Computed values

| Crystal | Space group | Case | Functional | Remark | Result | expt. |
|---|---|---|---|---|---|---|
| Mo$_{2}$NbZrS$_{8}$ | P3m1 | Fe atom occupying a Mo lattice site (FeMo) (site 2 of 2), 1 in 6 | PBE+D3(BJ) | - | a-axis lattice constant 3.284 Å; unit-cell edge length c 23.75 Å; mean distance between the dopant and its 6 nearest neighbours 2.332 Å; relative change in volume per atom -0.614 % | - |
| SiSn | Ama2 | (100)-oriented surface, 8.4 Å film, hydrogen-capped | WC | - | ionisation energy 4.51 eV | - |
| WSSe | P-3m1 | 2D sheet, 1 layer | rSCAN | doubtful | ionisation energy 6.02 eV | - |
| normal spinel Zn2SnO4 | Fd-3m | - | MACE-MPA-0 (machine-learned potential) | - | G$_{Hill}$ 48.62 GPa; Young's modulus (Voigt–Reuss–Hill average) 131.8 GPa; C$_{11}$ 189.6 GPa; C$_{12}$ 134.1 GPa; C$_{44}$ 70.81 GPa; VRH Poisson's ratio 0.356 | - |
| YPtSb | F-43m | - | PBEsol | - | a-axis lattice constant 6.529 Å | a = 6.538 Å (polycrystal, powder X-ray diffraction at room temperature) |
| Si$_{3}$C$_{2}$Ge | I-4m2 | As atom occupying a Ge lattice site (AsGe), 1 in 5 | LDA | - | DOS within ~0.4 eV of E$_{F}$ 0.156 states/eV per atom | - |
| InAlS3 | P63/mmc | neutral In vacancy, 30-atom cell | HSE03 | doubtful | total spin moment m$_{s}$ of the cell 0.500 Bohr magnetons; max. atomic spin moment m$_{s}$ 0.065 Bohr magnetons | - |
| ZnMg$_{4}$O$_{5}$ | C2/m | Li atom occupying a Mg lattice site (LiMg) (site 2 of 2), 8.33% Li | PBEsol | - | a-axis lattice constant 9.890 Å; lattice parameter b 2.978 Å; unit-cell edge length c 7.308 Å; mean distance between the dopant and its 6 nearest neighbours 2.155 Å; relative change in volume per atom -0.678 % | - |